Computed values

AlB2-type HfB2 (space group P6/mmm) was studied in rev-vdW-DF2, where its cell length a equals 3.136 angstrom and its lattice parameter c equals 3.483 angstrom. When it is measured, a = 3.141 Å (hexagonal).

monoclinic LaPO4 was studied in SCAN, where its cell length a equals 6.491 angstrom, its unit cell dimension b equals 7.082 angstrom, its lattice parameter c equals 8.281 angstrom and its lattice angle β equals 126.39 degrees. Measurements on it find a = 6.839, b = 7.075, c = 6.508 Å (monazite, P21/n setting, powder XRD, on the paper's own axes).

Within r2SCAN0, orthorhombic Ag2PdO2 (space group Immm) is found to have a cell length a of 3.004 angstrom, a unit cell dimension b of 4.514 angstrom and a lattice parameter c of 10.019 angstrom. In the lab, Ag2PdO2 (Immm) shows a = 3.008, b = 4.555, c = 9.898 Å (diffraction, on the paper's own axes).

Within OFR2, Pd2Si (space group P-62m) is found to have a cell length a of 6.436 angstrom and a lattice parameter c of 3.504 angstrom. In the lab, Pd2Si (P-62m) shows a = 6.528, c = 3.437 Å (Fe2P type).

cubic TaC was studied in GGA-PBEsol, where its cell length a equals 4.441 angstrom. As measured, it has a = 4.456 Å (fcc, 298 K).

Within GGA-PBE, Ba4B11O20F (space group Cmc21) is found to have a cell length a of 19.067 angstrom, a unit cell dimension b of 10.872 angstrom and a lattice parameter c of 8.743 angstrom. Experiment gives it a = 18.811, b = 10.715, c = 8.603 Å (296 K, diffraction, on the paper's own axes).

Within GGA-PBEsol, monoclinic AuTeI (space group P21/c) is found to have a cell length a of 7.240 angstrom, a unit cell dimension b of 7.707 angstrom, a lattice parameter c of 7.302 angstrom and a lattice angle β of 105.77 degrees. Experiment gives it a = 7.313, b = 7.624, c = 7.255 Å (crystal structure determination, on the paper's own axes).

C14 GdRu2 was studied in GGA-PBEsol, where its cell length a equals 5.211 angstrom and its lattice parameter c equals 8.851 angstrom. Experimentally, it has a = 5.271, c = 8.904 Å (MgZn2 type).